CsCl-type CoSi (space group Pm-3m) was studied in r2SCAN, where its near-Fermi-level density of states (DOS, window half-width ≈ 0.2 eV) equals 0.308 states/eV per atom, its average Fermi velocity equals 4.234 10⁵ m/s, its spin polarization P close to the Fermi level equals -37.81 % and its largest on-site spin moment equals 0.985 μB. CdZnS2 (space group P3m1) (-1% biaxial strain in the (11-20) plane) was studied in HSE06@PBE, where its calculated E$_{g}$ equals 2.4 eV. Within vdW-DF, Ta3Nb2C5 (space group C2/m) (remark: doubtful: it includes the strain energy of another functional's geometry) is found to have an E$_{f}$ of -0.7 eV per atom. TiW$_{6}$ (space group No. 69) was studied in LDA, where its calculated E$_{g}$ equals 0.0 eV. Within PBEsol, chalcopyrite CuTlSe$_{2}$ is found to have a volume per atom of 25 A^3/atom. In the lab, CuTlSe2 (I-42d) shows a volume of 24.81 Å³/atom (diffraction). zincblende GaN was studied in PBEsol, where its hole effective mass (harmonic mean over directions) equals 0.352 m0. In experiments on GaN (wurtzite, P63mc), the hole mass is 0.8 m_e. InNaO (space group No. 123) was studied in WC, where its E$_{f}$ equals -1.0 eV per atom. In4As3Sb (space group Cm) was studied in PBEsol, where its lattice parameter along the a axis equals 16.25 Å, its cell length b equals 4.377 Å, its unit-cell parameter c equals 7.571 Å, its crystallographic density D$_{x}$ equals 5.615 g/cm^3, its mean nearest-neighbour (NN) spacing equals 2.661 Å and its conventional unit cell angle β equals 117.7 deg. Within PET-OMat-S (machine-learned potential), Ba2SbTaO6 (space group P4/mmm) is found to have a bulk modulus B of 119 GPa. Within PET-OMAD-S (machine-learned potential), Li2SnMoO6 (space group R-3) (remark: without LO-TO splitting) is found to have a top zone-centre optical mode of 823 cm-1. Al$_{3}$BSb$_{2}$As$_{2}$ (space group No. 25) was studied in PBE+D3 (remark: doubtful), where its arithmetic mean of the Voigt and Reuss shear moduli equals 38.99 GPa, its VRH-averaged elastic modulus E equals 97.92 GPa, its isotropic Poisson ratio (VRH) equals 0.256, its Vickers hardness (empirical model) equals 5.887 GPa, its speed of sound (longitudinal, polycrystalline) equals 5.289 km/s and its transverse acoustic velocity v$_{T}$ in polycrystalline form equals 3.030 km/s. Within LDA, HfZrNbN$_{3}$ (space group No. 107) (+1% isotropic strain within the (110) plane) (remark: doubtful: the average over energy may be far from the value at the Fermi level itself, and can even change the other way) is found to have a near-Fermi-level density of states (DOS, window half-width ≈ 0.2 eV) of 0.324 states/eV per atom. Within r2SCAN+rVV10, defect chalcopyrite HgGa2S4 (space group I-4) is found to have a volume per atom of 22 A^3/atom. As measured, it has a volume of 22.21 Å³/atom (diffraction). Within B3LYP, HfSn$_{3}$S$_{8}$ (space group No. 166) is found to have a calculated E$_{g}$ of 1.9 eV. Within PBEsol, klockmannite CuSe (space group P63/mmc) (at 5 GPa) is found to have a volumetric change of -5.502 %. Ge$_{3}$P$_{4}$ (space group No. 176) was studied in PET-OMAD-S (machine-learned potential), where its volume per atom equals 23 A^3/atom. Within PBE, ZrMoN$_{2}$ (space group No. 164) (+0.5% isotropic strain within the (11-20) plane) is found to have a lattice parameter along the a axis of 2.977 Å, a unit-cell parameter c of 5.873 Å, a crystallographic density D$_{x}$ of 7.960 g/cm^3, a mean nearest-neighbour (NN) spacing of 2.231 Å, a minimum first-shell distance around Mo of 2.205 Å and a maximum first-shell Mo–neighbour separation r$_{max}$ of 2.207 Å. Within PET-OMat-S (machine-learned potential), Ga$_{5}$In$_{3}$N$_{8}$ (space group No. 156) is found to have a bulk modulus B of 142 GPa. Within r2SCAN, Pd2Si (space group P63/mmc) (at 3 GPa) is found to have a volume per atom of 14 A^3/atom. Measurements on Pd2Si (P-62m) at ambient pressure find a volume of 13.94 Å³/atom (diffraction). Within PET-OMAD-S (machine-learned potential), hcp Ir (space group P63/mmc) is found to have a volume per atom of 14 A^3/atom. As measured, Ir (Fm-3m) has a volume of 14.15 Å³/atom (diffraction). MgZnO$_{2}$ (space group No. 156) was studied in PBE, where its calculated E$_{g}$ equals 1.8 eV. In the lab, Mg0.5Zn0.5O (alloy) shows a band gap of 4.5 eV (film). TaCo4Ni3Si4 (space group Pm) was studied in PBEsol, where its near-Fermi-level density of states (DOS, window half-width ≈ 0.4 eV) equals 0.734 states/eV per atom. Within SCAN, Pb$_{2}$HfTiO$_{6}$ (space group No. 123) (under 6 GPa pressure) is found to have a calculated lowest direct band-gap energy E$_{dir}$ of 2.011 eV. Within PBEsol, Zr2SiN3 (space group P-3m1) is found to have a calculated E$_{g}$ of 0.0 eV.